tetragonal barium orthostannate (Ba2SnO4) [I4/mmm, #139] by DFT-PBE -> static k value 19.9
rock-salt LiCl [Fm-3m] by DFT-PBEsol -> static k value 11.5; vs experiment: static permittivity 10.92 (low temperature)
hexagonal InGaS2 [P6_3mc, #186] by PBE+D3(BJ) (remark: doubtful) -> static k value 9.5
rutile GeO2 [P42/mnm] by DFT-PBE (remark: doubtful) -> static k value 15.3; vs experiment: static permittivity 14.5 (single crystal, in the basal plane, infrared reflectance)
4H-silicon carbide [P6_3mc, #186], +2% uniaxial strain along [0001] by DFT-r2SCAN -> static k value 10.1; vs experiment: unstrained SiC (4H, P63mc): static permittivity 10 (300 K)
tetragonal strontium dicarbide [I4/mmm, #139] by DFT-PBEsol -> static k value 9.8
orthorhombic hafnium nitride bromide (HfNBr) [Pmmn, #59], at 4 GPa by PBE+D3(BJ) -> static k value 15.0
monoclinic ZnAl6SiN8 [Pm, #6], +1.5% biaxial strain in the (010) plane by DFT-PBE -> static k value 9.5
rhombohedral RbLaS2 [R-3m, #166], +1.6% uniaxial strain along [0001] by DFT-PBEsol -> static k value 12.8
Ga2LuAlO6 [R3] by DFT-PBE -> static k value 15.9
orthorhombic calcium fluoride (CaF2) [Pnnm, #58] by r2SCAN+D4 -> static k value 6.3; vs experiment: CaF2 (fluorite, Fm-3m): static permittivity 6.8
tetragonal Li4AsH [I4_1/a, #88], -1.5% uniaxial strain along [001] by r2SCAN+D3(BJ)-ATM -> static k value 18.1
rhombohedral MgZnO2 [R3m, #160], -0.8% biaxial strain in the (0001) plane by DFT-PBEsol -> static k value 7.5
wurtzite ZnO [P63mc], -1% uniaxial strain along [0001] by DFT-PBE (remark: doubtful) -> static k value 10.9; vs experiment: unstrained ZnO (P63mc): static permittivity 9 (300 K, bulk material)
beta-GaS [P63/mmc] by PBE+D3(BJ) -> static k value 8.9; vs experiment: static permittivity 8.63 (average over crystal directions)
marcasite-type osmium diphosphide, -0.8% uniaxial strain along [010] by DFT-PBE (remark: doubtful) -> static k value 30.3